DFT results

Task: estimate the SevenNet-0 (machine-learned potential) result for Co5Ni3 in Cmmm.
Answer: atomic volume 10.8 Å³ per atom

Task: estimate the DFT (r2SCAN) result for WPtGe in Pnma (in the TiPtGe lattice).
Answer: mean density of states in a window of roughly ±0.4 eV centred on EF 0.480 states/eV per atom

Task: estimate the hybrid DFT (HSE06) result for CaNbVO6 in P1.
Answer: theoretical Eg 4.04 eV

Q: What does PBEsol+SOC give for UIr3B2 in P6/mmm?
A: The magnetic moment is 0.26 Bohr magnetons per atom.

Task: estimate the EAM (force field) result for W2PtAl3 in R-3m (remark: doubtful: it relaxed to a cell whose proportions differ from the given one's by over 8%).
Answer: shear modulus (VRH average) 63.68 GPa, VRH Young's modulus 172.7 GPa, elastic stiffness coefficient c11 283.7 GPa, elastic stiffness coefficient c12 160.7 GPa, elastic stiffness coefficient c13 156.4 GPa and elastic stiffness coefficient c33 289.7 GPa

Task: estimate the SOGGA11-X result for Mg3Hg2STe4 in R3m (+2% [1-100] uniaxial strain).
Answer: theoretical Eg (direct) 2.848 eV

Task: estimate the MACE-MPA-0 (machine-learned potential) result for Ta4Os2NiPdSn4 in I-4.
Answer: elastic stiffness coefficient c44 44.80 GPa, polycrystalline Poisson's ratio ν (Hill average) 0.376, longitudinal wave velocity of the polycrystalline aggregate 4.399 km s⁻¹, S-wave velocity of the polycrystalline material 1.960 km s⁻¹ and elastic Debye temperature θD 245.2 K

Task: estimate the MACE-MPA-0 (machine-learned potential) result for Ag2ZnSnS2Te2 in P1.
Answer: compression modulus 33 GPa

Q: What does LC-ωPBE give for distrontium stannate in P42/ncm (ε_biax = +2.4% in the (001) plane)?
A: The theoretical Eg is 9.80 eV.
In the lab, unstrained Sr2SnO4 (Cmce) shows an optical gap of 4.6 eV (roughly, at an unstated temperature, by optical absorption).

Q: What does MACE-MPA-0 (machine-learned potential) give for Mg2Ta3O8 in C2/m?
A: The ΔHf is -2.69 eV per atom.

Q: What does HISS+SOC give for V2CSb in P63/mmc (ε_biax = +3% in the (0001) plane)?
A: The theoretical Eg is 0.00 eV.

Task: estimate the DFT (PBEsol) result for PdNiAu6 in I4/mmm.
Answer: ΔHf 0.00 eV per atom

Q: What does DFT (r2SCAN) give for Ta2WAl in P4/mmm?
A: The atomic volume is 16.8 Å³ per atom.

Q: What does MACE-MPA-0 (machine-learned potential) give for YAl in Cmcm?
A: The compression modulus is 47 GPa.

Q: What does hybrid DFT (HSE06) give for Mn3STe2 in Imm2 (remark: not the ground state)?
A: The maximum site-projected spin moment is 4.557 μB.

Task: estimate the DFT (PBEsol) result for Zr2CrMnCo2 in Cmcm (ε_biax = -1.5% in the (100) plane) (remark: doubtful).
Answer: magnetic moment 0.17 Bohr magnetons per atom

Task: estimate the DFT (r2SCAN) result for SrCu2O2 in I41/amd (+1.5% [110] uniaxial strain).
Answer: atomic volume 14.7 Å³ per atom

Q: What does rMS-RPBEl give for HfTiP in P-62m (+1% [11-20] uniaxial strain)?
A: The R at 589 nm is 62.27 %, the refractive index at 589 nm is 2.890, the 589 nm extinction coefficient is 3.938, the refractive index at 193 nm is 2.198 and the 193 nm extinction coefficient is 2.279.

Task: estimate the hybrid DFT (HSE06) result for chalcopyrite zinc tin antimonide (ε_biax = -3% in the (110) plane).
Answer: theoretical Eg (direct) 0.506 eV, strain energy 18.19 meV atom⁻¹ and ⟨σ∥⟩ (tension positive) -3.135 GPa
In the lab, unstrained ZnSnSb2 (I-42d) shows a band gap of 0.4 eV.

Q: What does M06-2X give for ZrSeTe in I212121 (+0.5% [010] uniaxial strain)?
A: The theoretical Eg (direct) is 4.213 eV and the median optical transition energy is 6.884 eV.

Q: What does PBEsol+D3(BJ) give for Cu4LiAl in C2/m?
A: The mean density of states in a window of roughly ±0.2 eV centred on EF is 0.295 states/eV per atom.

Task: estimate the DFT (r2SCAN) result for V9Cr4 in R-3m (remark: doubtful: the run may have ended in a false, metastable or unconverged electronic or spin state).
Answer: ΔHf 0.34 eV per atom

Q: What does CHGNet 0.3.0 (machine-learned potential) give for Sr3TiAl2O9 in P-3m1 (+3% [0001] uniaxial strain)?
A: The atomic volume is 11.7 Å³ per atom.

Task: estimate the MGGAC result for SrVAsO6 in P312 (remark: doubtful).
Answer: directional harmonic mean hole mass ⟨1/mh*⟩⁻¹ 7.083 m₀